Simulation summary

Bi$_{4}$SnSe$_{7}$ (bismuth tin selenide) (P$\bar{3}$m1) | r2SCAN+rVV10 | formation enthalpy -0.44 eV/atom
δ′-dititanium nitride | DFT-r2SCAN | formation enthalpy -1.44 eV/atom; vs measured: Ti2N (P42/mnm): formation enthalpy -397.4 kJ/mol (handbook value quoted as experimental)
W3MoSe8 (P-6m2) | r2SCAN+rVV10 | formation enthalpy -0.65 eV/atom
Ba$_{2}$YOsO$_{6}$ (barium yttrium osmium oxide) (Fm$\bar{3}$m) | DFT-r2SCAN | formation enthalpy -2.78 eV/atom
Lu$_{2}$CuO$_{4}$ (lutetium copper oxide) (I4/mmm) | DFT-r2SCAN | formation enthalpy -2.90 eV/atom
Sr$_{2}$IrO$_{5}$ (strontium iridium oxide) (Pnma) | DFT-r2SCAN | formation enthalpy -2.06 eV/atom
Ca$_{4}$As$_{2}$S (I$\bar{4}$2d) | DFT-r2SCAN | formation enthalpy -1.67 eV/atom
LaMoO$_{4}$ (lanthanum molybdenum oxide) (P4/nbm) | r2SCAN+U | formation enthalpy -2.84 eV/atom
Ga$_{3}$SiCN$_{3}$ (Pm) | DFT-r2SCAN | formation enthalpy -0.59 eV/atom
Ba3Ru2IrO9 (R-3m) | DFT-r2SCAN | formation enthalpy -1.99 eV/atom
VCaSi$_{2}$O$_{6}$ (C2/c) | r2SCAN+U | formation enthalpy -3.07 eV/atom
Sr$_{2}$ScF$_{7}$ (strontium scandium fluoride) (P2$_{1}$/c) | DFT-r2SCAN | formation enthalpy -4.28 eV/atom
CrTeSe$_{4}$ (P2/m) | r2SCAN+rVV10 | formation enthalpy -0.34 eV/atom
MnCuTeO$_{6}$ (P4$_{2}$nm) | r2SCAN+U | formation enthalpy -1.30 eV/atom
NiGeO2 (P1) | r2SCAN+U | formation enthalpy -1.08 eV/atom
TiNiAs (titanium nickel arsenide) (Pnma) | DFT-r2SCAN | formation enthalpy -0.83 eV/atom